Benchmark for ilmenite NaNbO3

Lattice constant a. Calculations give 5.33 Å with PBEsol, 5.382 Å with PBE and 5.342 Å with r2SCAN. Experiment gives 5.335 Å (diffraction) and 5.343 Å (time-of-flight powder neutron diffraction).

Lattice constant c. Calculations give 15.54 Å with r2SCAN, 15.86 Å with PBE and 15.61 Å with PBEsol. In the lab it is 15.611 Å (diffraction) and 15.649 Å (time-of-flight powder neutron diffraction).

Volume. Calculations give 12.89 Å³/atom with PET-OMAD-S (machine-learned potential), 12.99 Å³/atom with SevenNet-0+D3(BJ) (machine-learned potential), 12.8 Å³/atom with PBEsol, 12.76 Å³/atom with PET-MAD-S 1.6 (machine-learned potential), 12.8 Å³/atom with r2SCAN, 12.82 Å³/atom with optB86b-vdW, 12.65 Å³/atom with r2SCAN+D3(BJ)-ATM, 13.47 Å³/atom with SevenNet-l3i5 (machine-learned potential), 12.99 Å³/atom with AM05, 13.29 Å³/atom with PBE, 12.61 Å³/atom with r2SCAN+rVV10, 13.5 Å³/atom with SevenNet-0 (machine-learned potential), 12.31 Å³/atom with LDA and 12.88 Å³/atom with HSE06. Measurements give 12.83 Å³/atom (diffraction).